| crystal | space group | system | theory | remark | result | expt. |
|---|---|---|---|---|---|---|
| triclinic cupric tungstate | - | - | r²SCAN+D3 | - | ΔEf -1.8 eV/atom | formation enthalpy -1105 kJ/mol (298 K) |
| D022 VAl3 | I4/mmm | - | RPBE | - | a-axis length 3.796 Å; cell parameter along the c axis 8.365 Å | a = 3.78, c = 8.321 Å (D022) |
| Tl-2212 (TBCCO-2212) | - | - | r²SCAN+U | - | volume per atom 15 Å³/atom | volume 14.52 Å³/atom (diffraction) |
| 1T-zirconium disulphide | P-3m1, trigonal | - | revPBE | it relaxed far from the starting structure | ΔEf -1.5 eV/atom | formation enthalpy -573 kJ/mol (powder, assessed value from the OECD NEA thermochemical review) |
| Pd | Fm-3m | - | rVV10 | - | site-resolved spin magnetic moment of Pd 0.38 Bohr magnetons | - |
| sodium octaborate (Na2B8O13) | P21/c, monoclinic | - | PET-MAD (a learned potential that was trained on r²SCAN), at its own relaxed structure and not DFT's | - | ΔEf -2.6 eV/atom | formation enthalpy -5902.8 kJ/mol (298 K) |
| titanium carbosilicide MAX phase | - | - | optB88-vdW | - | a-axis length 3.078 Å; cell parameter along the c axis 17.684 Å | a = 3.06, c = 17.69 Å |
| rock-salt samarium(II) sulfide | Fm-3m, cubic | explicit 4f valence electrons | HSE | - | ΔEf -2.4 eV/atom | formation enthalpy -431 kJ/mol (cubic, 298 K) |
| rock-salt rubidium chloride | - | - | HSEsol | - | ΔEf -2.1 eV/atom | formation enthalpy -435.4 kJ/mol (B1, 298.15 K) |
| B2 MgAg | Pm-3m | - | PBE+D3 | - | a-axis length 3.269 Å | a = 3.31 Å (β, cP2) |
| LiZnPO4 | Cc | - | revPBE+D3 | of the electrons alone, at long wavelengths | RI 1.65; optical anisotropy Δn 0.0158 | - |
| spinel cadmium selenochromite | Fd-3m, cubic | - | PBE0 | - | bulk modulus 74 GPa | bulk modulus 81 GPa (powder, 300 K, synchrotron XRD in helium) |
| monoclinic digallium trisulfide | - | - | revTPSS | - | a-axis length 11.267 Å; unit-cell parameter b 6.470 Å; cell parameter along the c axis 7.060 Å; angle between the a and c axes 121.02 ° | a = 11.121, b = 6.409, c = 7.012 Å (powder, synchrotron X-ray diffraction, on the paper's own axes) |
| zircon-type holmium(III) phosphate | - | - | HSE | - | a-axis length 6.882 Å; cell parameter along the c axis 5.983 Å | a = 6.901, c = 6.031 Å (zircon) |
| B1 strontium monotelluride | - | at the r2SCAN+rVV10 geometry | DD-RSH-CAM with spin-orbit coupling | - | calculated VBM–CBM gap 2.6 eV | smallest direct gap 3.6 eV (optical spectroscopy) |
| MoSi2-type OsAl2 | - | - | rev-vdW-DF2 | - | ΔEf -0.5 eV/atom | - |